Simulation summary

1. AlB2-type BaGa2: r²SCAN+rVV10 average volume per atom 28 A^3/atom
2. CuPt-type InGaAs2: r2SCAN average volume per atom 26 A^3/atom
3. Ruddlesden–Popper Sr3Ti2O7 [I4/mmm]: r2SCAN average volume per atom 13 A^3/atom; vs measured: volume 12.92 Å³/atom (diffraction)
4. NaAu [Pm-3m]: r2SCAN average volume per atom 21 A^3/atom
5. AcOBr [P4/nmm]: PBEsol average volume per atom 22 A^3/atom; vs measured: volume 22.62 Å³/atom (diffraction)
6. BaZn13 [Fm-3c]: r2SCAN average volume per atom 16 A^3/atom
7. BaPb2S3 [C2/m]: r²SCAN+rVV10 average volume per atom 28 A^3/atom
8. SrAgAu4 [F-43m]: r2SCAN average volume per atom 21 A^3/atom
9. Sc2Sn7 [Immm]: r2SCAN average volume per atom 25 A^3/atom
10. Li2SrMg3 [P6/mmm]: r2SCAN average volume per atom 27 A^3/atom
11. NaBiCl4 [I41/a]: r2SCAN average volume per atom 26 A^3/atom
12. Li2(NH2)Br [Pm]: HSE06+D3 average volume per atom 12 A^3/atom
13. Mg5CdTe2O12 [P1]: r2SCAN average volume per atom 11 A^3/atom
14. CuZn2GaS4 [I-4]: HSE06 average volume per atom 19 A^3/atom; vs measured: CuZn2GaS4 (I-42m): volume 19.03 Å³/atom (299 K, diffraction)
15. Na2LuInO4 [C2/m]: r²SCAN+rVV10 average volume per atom 13 A^3/atom
16. La4Zn [I4/mmm]: r2SCAN average volume per atom 33 A^3/atom
17. Pb2UO5 [C2/c]: r2SCAN average volume per atom 17 A^3/atom
18. Pd4As [P-42_1c]: r2SCAN average volume per atom 15 A^3/atom
19. LiYbGa4 [P-6m2]: r2SCAN average volume per atom 18 A^3/atom
20. Pd6AlSe2 [I4mm]: r2SCAN average volume per atom 17 A^3/atom
21. TlAgTe [Pnma]: r²SCAN+rVV10 average volume per atom 28 A^3/atom; vs measured: volume 27.44 Å³/atom (diffraction)
22. YGeSb [Cmcm]: r²SCAN+rVV10 average volume per atom 24 A^3/atom
23. CsOH [Cmc2_1]: r2SCAN average volume per atom 19 A^3/atom
24. C54 NbSi2: r²SCAN+rVV10 average volume per atom 15 A^3/atom; vs measured: NbSi2 (P6222): volume 14.60 Å³/atom (diffraction)
25. LiBa2OsO6 [Fm-3m]: r2SCAN average volume per atom 13 A^3/atom; vs measured: volume 13.31 Å³/atom (diffraction)
26. Na2AlBS4 [I-42m]: r2SCAN average volume per atom 20 A^3/atom
27. CuI [Cmcm]: r²SCAN+rVV10 average volume per atom 28 A^3/atom; vs measured: CuI (F-43m): volume 27.74 Å³/atom (diffraction)
28. AsBrCl4 [F-43m]: rev-vdW-DF2 average volume per atom 39 A^3/atom
29. SrNiZnSi2 [I-4m2]: PBEsol average volume per atom 17 A^3/atom
30. SnSe [C2/m]: r2SCAN average volume per atom 29 A^3/atom; vs measured: SnSe (Fm-3m): volume 27.27 Å³/atom (diffraction)
31. BaSn2Te2S [Pmn21]: r2SCAN average volume per atom 33 A^3/atom
32. Zr3Mo2Al3B [P63/mcm]: r2SCAN average volume per atom 17 A^3/atom